Computed values

| Crystal | Symmetry | Case | Functional | Remark | Result | observed |
|---|---|---|---|---|---|---|
| C₂₂H₃₂O₄ | P-1 | - | rVV10 | - | cell volume per atom 8 Å3/atom | - |
| PdLa₄O₇ | C2/m | -4.5% uniaxial strain along [100] | MACE-MPA-0+D3(BJ) (machine-learned potential) | - | cell volume per atom 15 Å3/atom | unstrained PdLa4O7 (C2/m): volume 15.51 Å³/atom (diffraction) |
| TeAsI | P2₁/m | +1.2% biaxial strain in the (100) plane | HSE06+D3 | - | cell volume per atom 34 Å3/atom | - |
| WNb₃ZrN₅ | Imm2 | - | r²SCAN | - | density of electronic states g(E) within roughly 0.2 eV on either side of the Fermi level 0.306 states/eV per atom | - |
| Be₂KF₅ | C2 | +1% uniaxial strain along [001] | PET-OMAD-S+D3(BJ) (machine-learned potential) | - | cell volume per atom 13 Å3/atom | - |
| InCs₂I₅ | P4/mmm | - | GGA-PBEsol | - | calculated electronic band gap 0.6 eV | - |
| C10H12Br2CuN4O2 | P-1 | - | r2SCAN+D3(BJ) | - | longest Cu bond length in the first coordination shell 2.004 Å | - |
| Pt₄Mo | I4/m | - | PET-MAD-S 1.6 (machine-learned potential) | without LO-TO splitting | highest Γ-point phonon frequency 172 cm^-1 | - |
| InPd₆ | R-3 | - | r²SCAN | - | cell volume per atom 16 Å3/atom | - |
| Ni₃CuCo₆Ru₆ | Fmm2 | - | GGA-PBEsol | - | net magnetization 0.6 μ_B/atom | - |
| Ni₄HfS₄ | I-42m | -0.5% biaxial strain in the (110) plane | r²SCAN | - | unit-cell parameter a 5.332 Å; unit-cell parameter c 10.36 Å; density 6.105 g cm⁻³; nearest-neighbor distance averaged over all atoms 2.215 Å; minimum first-shell coordination distance d_min of Hf 2.387 Å; longest Hf bond length in the first coordination shell 2.666 Å | - |
| Co₆W | I4/mmm | - | PET-OMat-S (machine-learned potential) | - | G_VRH 95.05 GPa; Young's modulus E in the Hill approximation 247.4 GPa; c11 350.0 GPa; c12 113.7 GPa; c13 174.0 GPa; c33 252.9 GPa | - |
| Fe₂CdO₄ | Imma | - | HSE03 | - | calculated Eg^dir 2.317 eV; G_VRH 65.73 GPa; Young's modulus E in the Hill approximation 175.4 GPa; maximum local spin moment 4.116 Bohr magnetons; ν_VRH 0.334; polycrystalline longitudinal sound velocity 6.709 km/s | Fe2CdO4 (alloy, Fd-3m): smallest direct gap 2.1 eV (film, 130 nm, optical absorption) |
| VNb₂Ta₂C₅ | R3m | -0.75% biaxial strain in the (0001) plane | GGA-PBEsol | doubtful | E_strain 2.295 meV/atom | - |
| Ga₂As₂Se₃Te₃ | P2/m | - | HSE06+D3(BJ) | - | cell volume per atom 23 Å3/atom | - |
| Ag₂Mn₃Ir | Pm | - | PBEsol+DMFT | - | largest paramagnetic-state d-shell local moment at long times 3.700 Bohr magnetons; largest instantaneous d-electron local moment 3.828 Bohr magnetons | - |
| GaHf₄GeB₂ | P-6m2 | - | WC | - | density of electronic states g(E) within roughly 0.2 eV on either side of the Fermi level 0.511 states/eV per atom | - |
| Ba₂Ca₂SbBiSe | I4mm | - | r²SCAN | - | electron effective mass 0.25 mₑ | - |
| Pb2NiO3F | P4/nmm | - | r²SCAN | - | density 9.224 g cm⁻³; nearest-neighbor distance averaged over all atoms 2.113 Å; unit-cell parameter a 3.837 Å; ⟨d⟩ from the Pb site to its 9 NNs 2.687 Å | - |
| Tl₆Pd | P4/mmm | on the lattice of PdIn6 | r²SCAN | - | nearest-neighbor distance averaged over all atoms 2.920 Å; mean distance between the Tl site and its first-shell neighbors 3.201 Å | - |
| CoSrBa₂Se₆ | Fm-3m | - | r²SCAN | - | density of electronic states g(E) within roughly 0.2 eV on either side of the Fermi level 1.220 states/eV per atom; spin polarisation near the Fermi level -28.31 %; maximum local spin moment 0.225 Bohr magnetons | - |
| Co2P2O7 | C2/m | spins parallel | LDA | - | cell volume per atom 10 Å3/atom | Co2P2O7 (C2/m): volume 11.36 Å³/atom (298 K, diffraction) |
| Sn5S7 | P-3m1 | +1.6% biaxial strain in the (0001) plane, other dimensions held | r2SCAN+rVV10 | - | nearest-neighbor distance averaged over all atoms 2.676 Å; minimum first-shell coordination distance d_min of Sn 2.624 Å; longest Sn bond length in the first coordination shell 2.971 Å | - |
| Co₃MoW₂ | Pmm2 | at 6 GPa | r²SCAN | - | density of electronic states g(E) within roughly 0.2 eV on either side of the Fermi level 1.057 states/eV per atom | - |